Calculated properties

Calculations on dimolybdenum nitride (Pnnm) (non-spin-polarized) with r2SCAN yield an E_form of -0.30 eV/atom. As measured, Mo2N (I41/amd) has a formation enthalpy of -81.9 kJ/mol (at 298 K, by combustion calorimetry).
Calculations on Co4PtGa5 (P4/m) (gap: HSE06) with r2SCAN, with independent particles yield a thickness for OD 3 at 193 nm of 38 nm, a film RI at 193 nm of 2.49 and a k_film(193 nm) of 2.67.